DFT results

DFT-HSE06 predicts that AgCuIn2Te4 [#82] (at 2 GPa) has a computed direct gap Eg,dir of 1.103 eV.

rVV10 predicts that MgGeS2 [#186] has a computed direct gap Eg,dir of 2.030 eV.

DFT-r2SCAN gives Mg2Pb2SSe3 [#156] (on the lattice of Mg2Cd2SSe3) a computed direct gap Eg,dir of 1.822 eV.

TM predicts that MgZn3S4 [#25] has a computed direct gap Eg,dir of 2.508 eV. As measured, Zn0.75Mg0.25S (alloy, P63mc) has a band gap of 3.95 eV (film, 300 K, optical transmission).

r2SCAN+D3(BJ) gives AsSeCl [P3m1] (at 2 GPa) a computed direct gap Eg,dir of 1.239 eV.

DFT-HSE06 gives SrMg2Bi2 [#139] (+2% biaxial strain in the (001) plane) (remark: doubtful: the gap is so narrow that the bands may be crossed or inverted) a computed direct gap Eg,dir of 0.313 eV.

DFT-r2SCAN gives Ca3Sc4O9 [#148] a computed direct gap Eg,dir of 4.345 eV.

DFT-HSE06 gives Mg3Nb2O8 [R-3m] a computed direct gap Eg,dir of 6.175 eV.

SCAN predicts that LiZn2ScSe4 [#121] has a computed direct gap Eg,dir of 2.626 eV.

DFT-PBEsol gives Cu2ZnCl4 [#121] a computed direct gap Eg,dir of 1.321 eV.

evGW@r2SCAN gives KIrS2 [R3m] (-1.5% uniaxial strain along [0001]) a computed direct gap Eg,dir of 2.443 eV.

DFT-HSE06 predicts that HgGePAs [I212121] has a computed direct gap Eg,dir of 0.215 eV.

GW (G₀W₀@r2SCAN) predicts that zirconium disulphide [#166] (-1.5% biaxial strain in the (0001) plane) has a computed direct gap Eg,dir of 2.707 eV.

DFT-HSE06 gives strontium yttrate [#227] a computed direct gap Eg,dir of 5.542 eV and a directional harmonic mean hole mass ⟨1/mh*⟩⁻¹ of 1.463 mₑ. Measurements on SrY2O4 (Pnma) find a band gap of 6.1 eV (vacuum-ultraviolet reflectance).

DFT-r2SCAN predicts that Li2AlGaSe4 [#82] has a computed direct gap Eg,dir of 3.139 eV.

r2SCAN+rVV10 gives SrCaAuSb [#216] (+1.5% uniaxial strain along [100]) a computed direct gap Eg,dir of 0.753 eV.